Simulation summary

## Ti5Ge2Sb2 [Cmce]
r²SCAN results
energy of formation: -0.67 eV per atom

## MgSb4Te7 [P-3m1, #164]
AMSET without the carriers' screening of phonons (r²SCAN's bands fitted to HSE06's, with spin-orbit coupling) results
share of polar phonons in the pure crystal's scattering of holes at 900 K: 91 %
ratio of the best axis's peak power factor with holes at 900 K by AMSET to the worst axis's at that doping: 6.8
peak power factor with holes at 900 K by AMSET along the best axis: 8.8 μW/(cm K²)
conductivity with 10¹⁹ holes per cm³ at 900 K by AMSET: 76 S/cm
mobility with 10¹⁹ holes per cm³ at 900 K by AMSET: 22 cm²/(V s)

## Cu2ZnGeSe2S2 [Pmn21]
r²SCAN with independent particles and HSE06's gap, where absorption reaches 1 per μm results
photon energy at which absorption reaches 1 per μm: 1.63 eV

## RuU2C2 [I4/mmm, #139]
r²SCAN results
net moment: 0.00 μB per atom

## SnIn4Te7 [Pc, #7]
G0W0@r²SCAN (with r²SCAN's spin-orbit coupling added) results
theoretical least direct gap by G0W0 with spin-orbit coupling: 1.86 eV
theoretical excess of the least direct gap over the band gap by G0W0 with spin-orbit coupling: 0.00 eV

## AgZn2AlO4 [I-42m]
an optimally tuned hybrid (PBE-based, with a spin-orbit correction) results
theoretical excess of the least direct gap over the band gap, by the optimally tuned hybrid: 0.55 eV

## GaAuZr [P-6m2, #187]
r²SCAN results
bulk modulus: 138 GPa

## Sr5Sb2O2 [Ima2]
r²SCAN+rVV10 results
net moment: 0.00 μB per atom

## RuBe4 [Cmcm], (100) surface
PBEsol results
surface energy: 2.59 J/m²

## ScV2O6 [Cm]
r²SCAN+U results
energy of formation: -2.78 eV per atom

## InAsS4 [I-4, #82]
r²SCAN+rVV10 results
density: 3.48 g/cm³
energy above competing phases: 84 meV/atom
cohesive energy: 3.31 eV/atom

## SrZr2O5 [Cmcm]
r²SCAN results
bulk modulus: 150 GPa

## MoCu2Se4 [I-42m, #121]
r²SCAN+rVV10 results
volume: 23.2 Å³ per atom

## TiSe2O6 [P21/c, #14]
HSE06 with spin-orbit coupling results
theoretical band gap: 4.30 eV

## Sc7Ge2Te2 [Imm2, #44]
PBEsol results
energy of formation: -0.88 eV per atom

## aluminate sodalite Al6Cd4O12Te
Boltzmann equation in r²SCAN results
mean width of the phonons, as a share of their frequency, at 300 K by the Boltzmann equation in r2SCAN: 1.29 %

## half-Heusler ZrCoSb [F-43m]
AMSET without the carriers' screening of phonons (r²SCAN's bands fitted to HSE06's, with spin-orbit coupling) results
share of polar phonons in the pure crystal's scattering of holes at 600 K: 91 %
ratio of the best axis's peak power factor with holes at 600 K by AMSET to the worst axis's at that doping: 1.0
peak power factor with holes at 600 K by AMSET along the best axis: 88.4 μW/(cm K²)
conductivity with 10¹⁹ holes per cm³ at 600 K by AMSET: 27 S/cm
mobility with 10¹⁹ holes per cm³ at 600 K by AMSET: 17 cm²/(V s)

## ZnCdS2 [P-4m2, #115]
r²SCAN+rVV10 results
bulk modulus: 71 GPa

## Pb3SnTe4 [P4/mmm]
r²SCAN+rVV10 results
energy of formation: -0.43 eV per atom

## MoHg3O6 [P-1, #2]
r²SCAN+rVV10 results
energy of formation: -1.10 eV per atom

## Er3TlTe2 [C2/m, #12], temperature: 300
Boltzmann equation in r²SCAN+rVV10 results
mean width of the phonons, as a share of their frequency, in r2SCAN with dispersion forces at 300 K: 0.6 %

## tetragonal calcium titanate, gap: HSE06, wavelength: 589, thickness: 500
r²SCAN with independent particles and HSE06's gap, where absorption reaches 1 per μm results
photon energy at which absorption reaches 1 per μm: 3.99 eV

## murdochite-type MnNi6O8
r²SCAN+U results
volume: 9.7 Å³ per atom
observed: volume = 9.60 Å³/atom (diffraction)

## Hf3Ti2Al3 [P63/mcm], (11-21) surface
r²SCAN results
surface energy: 2.10 J/m²